Simulation summary

Pt2Ni6Sb in P-1 by r2SCAN → mean Bader effective charge QB of Ni 0.14 e, mean Bader effective charge QB of Pt -0.64 e, mean Bader effective charge QB of Sb 0.47 e
RuCr4Ta5 in P4/mmm by r2SCAN → Fermi-level density of states g(EF) in the presence of SOC 0.59 per eV per atom, cohesive energy with SOC 5.84 eV per atom
Sr2BiNiO6 in P21/c by r2SCAN+U → Vzz at the Sr nucleus -4.42 ×10²¹ V/m², ηQ(Sr) 0.58, Sr NQCC (absolute value) 32.6 MHz, highest nuclear quadrupole resonance frequency of strontium 5.29 MHz, Vzz at the Bi nucleus -21.9 ×10²¹ V/m², ηQ(Bi) 0.10
Sc2PtAuGa4 in Amm2 by r2SCAN → ratio of absorption cross-section to particle volume for a small sphere suspended in water at wavelengths of 400 to 700 nm 13 μm²/μm³, ratio of absorption cross-section to particle volume for a small sphere suspended in water at wavelengths of 700 to 1350 nm 4.4 μm²/μm³
C15H12CrN2O2S2 in P-1 by r2SCAN+rVV10 → average volume per atom 10.6 Å3/atom
Ir2NiSe5 in Cmcm, Ir-193 Mossbauer data by r2SCAN+rVV10 → Ir Mössbauer isomer shift with respect to iridium metal -0.61 mm/s
Ca3CoMnO6 in C2/c by r2SCAN+U → ⟨V_Bader⟩(Ca) 11.3 Å^3, ⟨V_Bader⟩(Co) 10.5 Å^3, ⟨V_Bader⟩(Mn) 6.4 Å^3, ⟨V_Bader⟩(O) 12.7 Å^3
RbPuMo2O8 in P-3m1 by r2SCAN+U → energy above the convex hull 42 meV atom⁻¹, mass density 4.38 g cm⁻³
TiTe3 in P21/m by r2SCAN+rVV10 → Te–Te nearest-neighbor distance 2.80 Å, nearest-neighbour bond length d(Ti–Te) 2.82 Å
AlCoFeMn in F-43m by r2SCAN → ε2 at 3 eV excluding the intraband (Drude) term 19, ε2 at 5 eV excluding the intraband (Drude) term 6.9
V3Zn2O8 in P-1 by r2SCAN+U → electron effective mass at 2° from the b axis 2.3 m0, mn* at 11° to the bc-plane normal 6.1 m0
Ti8ON3 in C2/m by r2SCAN → Ti 3d electron count per atom (filled states) 2.7, EF-referenced center of mass of the occupied Ti 3d partial DOS -1.80 eV, O 2p electron count per atom (filled states) 4.9, EF-referenced center of mass of the occupied O 2p partial DOS -7.32 eV, N 2p electron count per atom (filled states) 4.2, EF-referenced center of mass of the occupied N 2p partial DOS -5.19 eV
Ba3ZnRuIrO9 in P-3m1, 193Ir Mössbauer spectrum by r2SCAN → Ir Mössbauer isomer shift with respect to iridium metal -0.13 mm/s
K3Mn2F7 in I4/mmm by r2SCAN+U → electron density-of-states effective mass 0.55 m0, Nc at 300 K 1e+19 per cm³, energy separation to the next conduction band of the same spin 1.34 eV, hole eff. mass 38 m0, valence band DOS mass 26 m0, valence-band effective DOS at 300 K 3.4e+21 per cm³
LaMg6Si2 in P4/mmm by r2SCAN → second-order elastic constant C11 103 GPa, second-order elastic constant C12 37.0 GPa, second-order elastic constant C13 27.5 GPa, second-order elastic constant C33 98.0 GPa, second-order elastic constant C44 35.8 GPa, second-order elastic constant C66 50.0 GPa
Mo3Hf3As2P in P-62m by r2SCAN → Hf 5d electron count per atom (filled states) 3.1, EF-referenced center of mass of the occupied Hf 5d partial DOS -2.79 eV, Mo 4d electron count per atom (filled states) 5.5, EF-referenced center of mass of the occupied Mo 4d partial DOS -2.18 eV, As 4s electron count per atom (filled states) 1.4, EF-referenced center of mass of the occupied As 4s partial DOS -12.32 eV
V5P3N in P63/mcm by r2SCAN → B0 202 GPa
BaTeSe in C2 by r2SCAN+SOC → hole-band spin splitting 20 meV, spin splitting ΔCB 11 meV, spin-splitting coefficient α for conduction electrons 0.44 eV Å
Ag6BiF12 in P-1 by r2SCAN → mh* at 11° from [1−10] 29 m0
RhSbTe in Pca21 by r2SCAN → b-axis hole mass mh,b 0.29 m0, hole effective mass along a 0.32 m0, mh* along c 0.36 m0
PdSb4 in P21/c by r2SCAN+rVV10 → plasma energy 4.05 eV, root-mean-square Fermi velocity 6.89 ×10⁵ m/s, λ × ρ0 21.8 ×10⁻¹⁶ Ω m², plasma frequency along the direction where it is lowest 3.48 eV, ħω_p (max) 4.41 eV, electrical resistivity times electron mean free path (ρ·λ) for transport along the best axis 18.5 ×10⁻¹⁶ Ω m²
natisite-type VLi2SiO5 by r2SCAN+U → Néel transition temperature 1.9 K, T_MFA 3.1 K, ΘCW -2.4 K, bandwidth of the spin-wave dispersion 1.7 meV, largest spin-wave velocity 1.2 km s⁻¹ [experiment: Néel temperature = 2.8 K (roughly, by heat capacity, on a polycrystal), Curie-Weiss temperature = -8.2 K (give or take 1, from the magnetic susceptibility)]
W2CrYO8 in P2/c by r2SCAN+U → nearest-neighbour bond length d(W–O) 1.86 Å, nearest-neighbour bond length d(Cr–O) 1.97 Å, nearest-neighbour bond length d(Y–O) 2.15 Å
ZrAl3-type InPd3 by r2SCAN → real part ε1 of the complex permittivity for 633 nm light -13, optical dielectric constant (imaginary part, 633 nm) 22